First-principles data

Cs6Po2Se (Immm) | r²SCAN shifted to the HSE06 gap with spin–orbit coupling | refractive index along the a axis at 589 nm: 2.26 | refractive index for 589 nm light polarised parallel to the b-axis: 2.27 | n (E ∥ c, λ = 589 nm): 2.25
tetragonal ordered Mg0.75Zn0.25Ga3 (P4/mmm) | r2SCAN meta-GGA | volume per atom: 17.6 Å3/atom
RbTlW2O8 (P-3m1) | r2SCAN meta-GGA | theoretical E_g (direct): 3.76 eV | theoretical energy gap including spin-orbit interaction: 3.76 eV
monoclinic La6Sb2TeS3 (C2/m) | r²SCAN+rVV10 | occupied Sb 5p band center relative to the Fermi level: -2.26 eV | number of 5s electrons per tellurium atom in filled states: 1.6 | occupied Te 5s band center relative to the Fermi level: -11.96 eV | number of 5p electrons per tellurium atom in filled states: 4.4 | occupied Te 5p band center relative to the Fermi level: -3.67 eV | number of 3p electrons per sulfur atom in filled states: 4.5
monoclinic Na3ThTi2Te6 (C2/m) | r²SCAN+rVV10 | effective density of states in the valence band at 300 K: 6e+19 cm^-3 | energy separation to the next valence band of the same spin: 0.23 eV | energy distance to the opposite-spin VBM: 0.91 eV
CaMnSi2O6 (C2/c) | r²SCAN+U | band gap pressure coefficient: -11.1 meV/GPa | theoretical bandgap volume deformation potential α_V: 1.12 eV | theoretical V(∂E_g^dir/∂V): -0.89 eV | d(log moment)/d(log volume): 0.07 | bulk modulus: 101 GPa; vs observed: bulk modulus 97.3 GPa (single crystal, high-pressure single-crystal X-ray diffraction)
monoclinic Ba8V7O22 (C2/m) | r²SCAN+U | bulk modulus K: 96 GPa
orthorhombic K2Li14Zr3O14 (Immm) | r2SCAN meta-GGA | energy spacing of the two uppermost valence bands: 0.00 eV
tetragonal Cr2Ni9Zn (P4/mmm) | r2SCAN meta-GGA | Cr magnetic moment: 2.47 μB
monoclinic C4H7KO6 (Cc) | r²SCAN with spin–orbit coupling | valence-band spin splitting Δ_v: 2 meV | conduction-band spin splitting: 0.00 meV
monoclinic La3AgSn (C2/m) | r2SCAN meta-GGA | magnetic polarization J: 0.058 T | spin polarization at E_F: 20 %
orthorhombic Ca2LaGe4 (Immm) | r2SCAN meta-GGA | bulk modulus K: 58 GPa
monoclinic Tl2AgU2Te6 (C2/m) | r²SCAN+rVV10 | electron effective mass along a direction 8° from [100]: 0.62 mₑ | effective electron mass in the b direction: 1.5 mₑ | conduction-band effective mass at 8° from the normal to the (001) plane: 2.6 mₑ
orthorhombic Na5CoH8 (Cmmm) | HSE06 hybrid DFT | theoretical E_g (direct): 4.25 eV | theoretical energy gap including spin-orbit interaction: 3.98 eV
Hf2Se3 (P21/m) | r2SCAN meta-GGA | elastic constant C44: 51.5 GPa | elastic constant C55: 43.0 GPa | elastic constant C66: 33.9 GPa | elastic constant C15: -0.5 GPa | elastic constant C25: 11.7 GPa | elastic constant C35: 18.5 GPa
tetragonal FeNi2Ir (P4/mmm) | r2SCAN meta-GGA | principal EFG component V_zz at the Fe site: 3.39 ×10²¹ V/m² | Fe-site field-gradient asymmetry parameter: 0.00 | principal EFG component V_zz at the Ni site: -2.79 ×10²¹ V/m² | Ni-site field-gradient asymmetry parameter: 0.72 | magnitude of the Ni quadrupole coupling constant: 10.9 MHz | highest Ni NQR frequency: 5.91 MHz